Compound  Symmetry  Case  Method  Remark  Computed bandgap energy [eV]  expt.
Pb2SiGe3  Cm, #8  -  PBEsol+SOC  -  0.00  -
B4NAs2Sb  I-42m, #121  pressure: 0.5 GPa  HSE06  -  1.88  -
Ge3S5Se  Cm, #8  (001) biaxial strain, ε = +3%  HSE06  -  1.01  -
δ-AuSn  P63/mmc  -  HSE12  -  0.00  band gap 0 eV (B8_1, a metal, no gap)
RbBa2TlI6  R3, #146  -  RS-DDH  -  5.87  -
B5N3PAs  Imm2, #44  +2.25% [001]/[100] shear strain  r2SCAN0  -  2.12  -
VCo3Al2  P4/mmm  -  HSE06  doubtful: the cell isn't fully relaxed  0.00  -
NaAlPH  P6_3mc, #186  pressure: 7.5 GPa  HSE06  -  2.86  -
AgGaSn2  P4/mmm, #123  -  HISS  -  0.00  -
PtIrCu2  Fm-3m  -  HSE06  -  0.00  -
N2S3O  Cc  -  rVV10  -  2.06  -
Sr2Au  I4/mmm, #139  -  HSE06  -  0.00  -
MgGa2PbN4  I-42m, #121  -  r2SCANh  -  1.49  -
Ba3Mn2O5  Immm, #71  fixed Ba3Cu2O5 cell  HSE06  -  0.00  -
YSc2In3S6  C2/m  -  r2SCAN  -  0.83  -
Ba2LaTaO6  R-3, #148  (10-10) biaxial strain, ε = +2.4%  B1WC  -  4.83  -
MgCd2CuO4  R3m, #160  -  HSE06  doubtful  0.83  -
Sc3ZnAl2  P4/mmm, #123  under biaxial strain of +3% in the (110) plane, other dimensions fixed  HSE06  -  0.00  -
Ba2STe  R3m  -  WC  -  1.64  -
BaNb2O6  Pbam, #55  -  PBE0-1/3  -  5.70  BaNb2O6 (C2221): band gap 3.77 eV (powder, diffuse reflectance)
BaPt2P4  Immm, #71  -  PBEsol  -  0.00  -
TiPd  P21/m  -  optB86b-vdW  -  0.00  -
2H-TaS2  P63/mmc  +1.5% uniaxial strain along [1-100]  HSE06+D3(BJ)  -  0.00  -
SnS  Pnma, #62  -1.2% uniaxial deformation along [001]  HSE06  -  0.92  unstrained SnS (herzenbergite, Pnma): band gap 1.1 eV (indirect)